Simulation summary

PBEsol predicts that the (100) surface of GeSc2Se2Te2 in Imm2 (8.4 Å film) has a computed E_g (direct) of 0.554 eV.

PBE0 predicts that rhombohedral Sc₂CSe in #160 has a computed E_g (direct) of 2.188 eV.

PBEsol gives a (100)-oriented surface of TiO₂(B) (slab thickness = 11.6 Å) a computed E_g (direct) of 2.007 eV. Measurements on bulk TiO2 (anatase, I41/amd) find a smallest direct gap of 3.98 eV (experiment quoted from earlier work).

HSE06@PBE gives GaAl2P2As in Imm2 a computed E_g (direct) of 2.328 eV.

PBEsol gives a (112̄0)-oriented rhombohedral ScInO₃ surface in #161 (slab thickness = 8.1 Å) a computed E_g (direct) of 2.114 eV.

rev-vdW-DF2 gives a nanosheet of 1T-HfSe₂ in #164 (5L) a computed E_g (direct) of 1.337 eV. As measured, bulk HfSe2 (1T, P-3m1) has a smallest direct gap of 2.02 eV (reflectivity).

PBE predicts that Pb6S5Se in P-3m1 has a computed E_g (direct) of 0.477 eV.

PBEsol gives a nanosheet of monoclinic AuTlI₄ in #14 (1 layer thick) a computed E_g (direct) of 0.732 eV.